Simulation summary

compound; symmetry; functional; remark; enthalpy of formation [eV atom⁻¹]; measured
ordered SnS₀.₅Se₀.₅; P2₁/m; LDA; -; -0.4; -
Mg₅CdSeTe₅; Cm; r2SCAN; doubtful: it includes the strain energy of another functional's geometry; -1.0; -
KRbTa₂O₆; C2/m; SevenNet-l3i5 (machine-learned potential); -; -2.6; -
In₃PAsSb; Imm2; TPSS; doubtful: it includes the strain energy of another functional's geometry; -0.1; -
hafnium(IV) silicate; P2; MACE-MPA-0 (machine-learned potential); -; -3.2; HfSiO4 (I41/amd): formation enthalpy -2050 kJ/mol (powder, 298 K, drop solution calorimetry)
NaBiO₂; C2/c; PBE+D3; doubtful: it includes the strain energy of another functional's geometry; -1.4; -
MnFeAs; P6̄2m; PBE; -; -0.2; -
Rh₂SbSe₈; P1̄; revPBE; doubtful: it includes the strain energy of another functional's geometry; -0.1; -
Ga₂AlInO₆; Cm; PBE; doubtful: it includes the strain energy of another functional's geometry; -2.0; -
Ti₂Pt₂GeSi; R3m; LDA; doubtful: it includes the strain energy of another functional's geometry; -0.9; -
ZrTi₂N₃; C2/c; PBEsol; -; -1.9; -
LiInF4; Pbcn; PBEsol+D3; doubtful: it includes the strain energy of another functional's geometry; -2.8; -
SnGeS4; P3m1; PET-OMat-S+D3(BJ) (machine-learned potential); -; -0.4; -
ordered Hf₀.₇₅Ti₀.₂₅S₂; P2/m; r2SCAN+D3(BJ); -; -1.8; -
HfTaSi; Ima2; PBEsol; -; -0.7; -
beta-InSe; P63/mmc; WC; doubtful: it includes the strain energy of another functional's geometry; -0.5; InSe (phase not stated): formation enthalpy -28.2 kcal/mol, or -0.611 eV/atom (298 K, combustion calorimetry)